DFT results

Task: estimate the r2SCAN+rVV10 result for rhombohedral KN3 in #166.
Answer: V/N 19.7 Å³ per atom
Experimentally, KN3 (I4/mcm) has a volume of 16.62 Å³/atom (diffraction).

Task: estimate the r²SCAN result for Ta5Si3C Nowotny phase.
Answer: V/N 14.4 Å³ per atom